Calculated properties

(112) TiVGe surface (P4/nmm) by r²SCAN => workfunction 4.14 eV
Ba3SrAl8 (R3m) by r²SCAN => cell volume per atom 25.1 Å³ per atom
FrTaTeO6 (Imma) by r2SCANh => total magnetic moment per atom 0.00 μB/atom
LaAsS (Pnma) by HSE06 => calculated smallest direct band-gap energy Eg,dir 0.72 eV, calculated SOC-corrected band gap 0.61 eV
β′-MoO3 by r2SCAN+U => cell volume per atom 13.4 Å³ per atom; vs observed: volume 13.18 Å³/atom (diffraction)
CrTaO4 (I41md) by PBE0 => calculated smallest direct band-gap energy Eg,dir 4.84 eV, theoretical density 7.59 g/cm^3, formation energy ΔEcp relative to the most competing phases -19 meV atom⁻¹; vs observed: CrTaO4 (alloy, P42/mnm): band gap 2.82 eV (UV-vis diffuse reflectance)
Pb15GdPS15 (I4mm) by HSE06 => calculated energy band gap 0.75 eV
(111) Tl2WO4 surface (Fddd) by r2SCAN+rVV10 => specific surface energy 0.22 J/m^2
BaLaScOsSiO3 (P4/nmm) by r²SCAN => E_form -2.59 eV/atom
Ba2InNbO6 (Fm-3m), substitutional potassium impurity at the barium site by the study of a defect (r2SCAN, against HSE06's band edges, with one trapped carrier's self-interaction removed) => defect formation energy for a midgap Fermi level, minimized over the allowed atomic chemical potentials -0.48 eV
Al2CO (I-42d), (110) surface by r²SCAN => specific surface energy 2.05 J/m^2
K4MnNb2Te8 (P-1) by r2SCAN+rVV10 => bulk modulus B 15 GPa
WNi12Sn2Te2 (I4mm) by PBEsol => E_form -0.18 eV/atom
MgNiP2O7 (C2) by r2SCAN+U => calculated energy band gap 4.44 eV
Li2ZrO3 (Fddd), O vacancy by the study of a defect (r2SCAN, against HSE06's band edges) => O vacancy formation energy under O-poor conditions with the Fermi level at mid-gap -1.53 eV
Cu2BeTiTe4 (P-42m) by HSE06 => calculated energy band gap 1.73 eV
Ce3(PO4)4 (P-1) by r2SCAN+U => cell volume per atom 12.5 Å³ per atom
Zn11SnTe8Se4 (P1) by r2SCAN+rVV10 => theoretical density 5.60 g/cm^3, formation energy ΔEcp relative to the most competing phases 60 meV atom⁻¹, cohesive energy (E_coh) 2.75 eV/atom
SiC (Aem2) by HSE06 => total magnetic moment per atom 0.00 μB/atom
KMn7Pt24 (Pm-3m) by r²SCAN => maximum local moment m_max 4.08 Bohr magnetons, net magnetization 0.77 T, unsigned degree of spin polarisation at EF 15 %, magnetic energy difference ΔE = E_other − EFM (lowest-energy other order) 6 meV per magnetic atom
(011) TbCo2P surface (Pnma), spin-restricted by r²SCAN (remark: perhaps lowered by a distortion) => specific surface energy 1.50 J/m^2
Ti6V7C12 (R-3) by r²SCAN => rigidity modulus 196 GPa, Young's modulus (Y) 473 GPa
Cu2InAlS4 (I-4) by r²SCAN => r2SCAN high-frequency relative permittivity 6.82
RbIn31 (I4/mmm) by PBEsol => E_form 0.01 eV/atom